DFT results

Crystal, Space group, Case, Method, Cell volume per atom [Å³/atom], expt.
Ruddlesden-Popper Sr2TiO4, I4/mmm, -, CHGNet 0.3.0 (machine-learned potential), 14.0, volume 13.58 Å³/atom (diffraction)
ZnCl2 (zinc chloride), R-3m, -, r2SCAN+D3(BJ)-ATM, 21.2, ZnCl2 (P21/c): volume 25.33 Å³/atom (diffraction)
GeSi5, I-4m2, under an applied pressure of 4 GPa, PBEsol, 19.6, -
Y2Sc5N7 (yttrium scandium nitride), R-3m, -1.5% biaxial strain parallel to (0001), r2SCAN, 12.1, -
Ta3NiSi4, Pm, -, PBE, 14.8, -
Si2CGe, R3m, -, r2SCAN+rVV10, 15.1, -
MoSeTe, P-6m2, +0.75% biaxial strain parallel to (0001), rev-vdW-DF2, 23.3, -
rock salt ScN, Fm-3m, -, SCAN, 11.4, volume 10.94 Å³/atom (diffraction)
Nb3Al3C5, P63/mmc, -, PBEsol, 11.0, -
TaNb3P4, C2, -1% uniaxial strain along [100], PET-OMat-S+D3(BJ) (machine-learned potential), 15.5, -
Cs2LiGaCl6, Fm-3m, at 4 GPa, SevenNet-l3i5 (machine-learned potential), 23.7, -
β′-AgZn, -, -, MACE-MPA-0 (machine-learned potential), 16.1, volume 15.72 Å³/atom (diffraction)
LaGdB12 (lanthanum gadolinium boride), Fm-3m, "ε_[110] = +2%, uniaxial", MACE-MPA-0 (machine-learned potential), 10.3, -
ScYAlN3 (scandium yttrium aluminum nitride), P3m1, -, optB88-vdW, 11.6, -
HgZnSe2 (mercury zinc selenide), P3m1, -, SevenNet-0 (machine-learned potential), 27.2, -
Mg3Zn2CdO6 (magnesium zinc cadmium oxide), Pm, "ε_[010] = -2.4%, uniaxial", r2SCAN, 12.4, -
beta-quartz SiO2, -, "ε_[1-100] = -3.6%, uniaxial", Vashishta (force field), 13.1, unstrained SiO2 (P6222): volume 13.23 Å³/atom (diffraction)
LiZnAlF6 (lithium zinc aluminum fluoride), P312, -, PET-MAD-S 1.6 (machine-learned potential), 9.9, -
In2PAs, P-4m2, -, PBE+D3, 27.2, -
BaCaZr2O6 (barium calcium zirconium oxide), P4/mmm, under an applied pressure of 8 GPa, PET-OMat-S (machine-learned potential), 14.0, -
Sr2HfSnSe6 (strontium hafnium tin selenide), P4/mmm, under an applied pressure of 2.5 GPa, PET-MAD-S 1.6 (machine-learned potential), 27.3, -
LiIn, R-3m, -, r2SCAN, 21.3, LiIn (Fd-3m): volume 19.53 Å³/atom (diffraction)
LiBiHfTiO6, F-43m, under an applied pressure of 9 GPa, LDA, 11.5, -
GeSnO2, P4mm, -, PBE, 16.7, -